DFT results

Within GGA-PBE, Ni3Sn3Sb [Cm] (ε_biax = +0.5% in the (100) plane) is found to have a length of lattice vector a of 12.24 Å, a b-axis length of 4.112 Å, a unit-cell parameter c of 5.350 Å, a crystallographic density D_x of 8.365 g/cm3, an average nearest-neighbor distance of 2.618 Å and a shortest Sn–neighbor distance in the first coordination shell of 2.557 Å.

CoPd3GeSi3 [Pm] was studied in GGA-PBEsol, where its length of lattice vector a equals 5.499 Å, its b-axis length equals 3.364 Å, its unit-cell parameter c equals 6.077 Å, its crystallographic density D_x equals 7.904 g/cm3, its average nearest-neighbor distance equals 2.369 Å and its β (conventional cell) equals 90.13 °.

CdPbPF [P-6m2] was studied in LDA, where its crystallographic density D_x equals 6.088 g/cm3, its average nearest-neighbor distance equals 2.456 Å, its length of lattice vector a equals 4.868 Å, its unit-cell parameter c equals 4.912 Å and its average distance from the Pb site to its 5 nearest neighbors equals 2.669 Å.

rock-salt strontia was studied in PET-MAD-S 1.6+D3(BJ) (machine-learned potential), where its bulk elastic modulus equals 93 GPa. Experimentally, it has a bulk modulus of 89 GPa.

Within GGA-PBE, K2HgTiTe4 [I-42m] (ε_biax = -1.5% in the (001) plane) is found to have a strain perpendicular to the (001) plane of 0.774 %.

ordered Ge0.75Sn0.25 [R3m] was studied in r²SCAN, where its DOS near E_F (about ±0.2 eV) equals 0.035 states/eV per atom.

Within r²SCAN, RuSi2 [Fm-3m] is found to have a V/N of 15 Å^3/atom.

Within GGA-PBEsol, K2FeCoSe4 [C2] (+2.4% biaxial strain in the (001) plane, other dimensions held) is found to have a calculated bandgap of 0.0 eV.

Within r2SCAN+D3(BJ), indium(III) phosphide (InP) (ε_[110] = -1.5%, uniaxial) is found to have a strain energy of 1.763 meV/atom and an axial stress under uniaxial loading (tensile positive) of -1.448 GPa.

ZnTeCl [P21/m] was studied in r2SCAN+D3(BJ), where its V/N equals 27 Å^3/atom.

Mg2YCP [P4mm] was studied in LDA, where its DOS near E_F (about ±0.2 eV) equals 0.094 states/eV per atom.

BaPbZr2O6 [P4/mmm] was studied in GLLB-SC, where its average electron effective mass equals 0.78 mₑ.

Within LDA, MoSnS3Se [P3m1] (remark: doubtful) is found to have a DOS near E_F (about ±0.2 eV) of 0.235 states/eV per atom.

AgCuAsS3 [Cc] was studied in MACE-MPA-0 (machine-learned potential), where its min. optical phonon freq. at Γ (imag. as negative) equals 42.49 cm-1.

Sn2ZnS3 [P3m1] was studied in MACE-MPA-0 (machine-learned potential), where its formation energy equals -0.4 eV/atom.

BeAg4O6 [R-3m] was studied in SevenNet-l3i5 (machine-learned potential), where its min. optical phonon freq. at Γ (imag. as negative) equals -294.1 cm-1.

Within GGA-PBEsol, ordered Ga0.5Al0.5Sb0.25As0.75 [Fmm2] ([001], [010] shear strain component = +1.8%) is found to have an average electron effective mass of 0.13 mₑ.

TaW2CN2 [P3m1] (external pressure of 2 GPa) was studied in r²SCAN, where its V/N equals 12 Å^3/atom.

Within r²SCAN, AgCoAl [I4mm] (ε_biax = +4.5% in the (001) plane) is found to have a V/N of 14 Å^3/atom.

LiPdGa2 [Fm-3m] was studied in GGA-PBEsol, where its DOS near E_F (about ±0.2 eV) equals 0.229 states/eV per atom and its ⟨v_F⟩ equals 10.56 10⁵ m/s.

A sheet of ordered Mg0.5Cd0.5Cl2 was studied in LDA (remark: doubtful), where its min. optical phonon freq. at Γ (imag. as negative) equals 77.77 cm-1.

zirconium orthosilicate (ZrSiO4) [I4_1/amd] (ε_biax = +1.5% in the (100) plane) was studied in rigid-ion Morse (force field), where its V/N equals 11 Å^3/atom. Experimentally, unstrained ZrSiO4 (I41/amd) has a volume of 10.91 Å³/atom (diffraction).

Within GGA-PBEsol, KLaNb2O6 [P4/mmm] is found to have a formation energy of -2.9 eV/atom.

ordered LiHgSnSb1.5As0.5 [Fmm2] was studied in SevenNet-l3i5 (machine-learned potential) (remark: without LO-TO splitting), where its highest optical phonon frequency at Γ equals 222 cm-1.

Within LDA+U, barium iron tantalate (Ba2FeTaO6) [P4/mmm] ([001], [110] shear strain component = +3%) is found to have a magnetization M of 0.5 μB/atom.

Within LDA, Y3GaN4 [P3m1] (external pressure of 4 GPa) (remark: doubtful: it relaxed to a cell whose proportions differ from the given one's by over 8%) is found to have a calculated direct gap E_g,dir of 0.842 eV.

RuCoGa2 [P4/mmm] (at 6 GPa) was studied in GGA-PBE, where its length of lattice vector a equals 2.947 Å, its unit-cell parameter c equals 5.829 Å, its crystallographic density D_x equals 9.822 g/cm3, its average nearest-neighbor distance equals 2.528 Å and its average distance from the Co site to its 8 nearest neighbors equals 2.513 Å.

Within EAM (force field), Fe3Co3PtNi5 [Pm] (ε_[001] = -1.2%, uniaxial) is found to have a V/N of 11 Å^3/atom.

Within GGA-PBEsol, rutile-type zirconium dioxide is found to have a calculated direct gap E_g,dir of 3.505 eV. In experiments on ZrO2 (monoclinic, P21/c), the smallest direct gap is 5.3 eV (electron energy loss spectroscopy).

Within optB88-vdW, Na2Cd3Te4 [P-43m] is found to have a formation energy of -0.6 eV/atom.

ZrCo3B2 [R-3m] was studied in GGA-PBE, where its maximum atom-resolved spin moment equals 0.000 μ_B.

Within PBE0, P-copper tungsten sulfide is found to have a calculated direct gap E_g,dir of 3.316 eV.